## MoTe2 in P21/m
r2SCAN+rVV10 results
bulk modulus B: 40 GPa
lab value: bulk modulus = 24 GPa (1T' monoclinic, high-pressure XRD equation of state)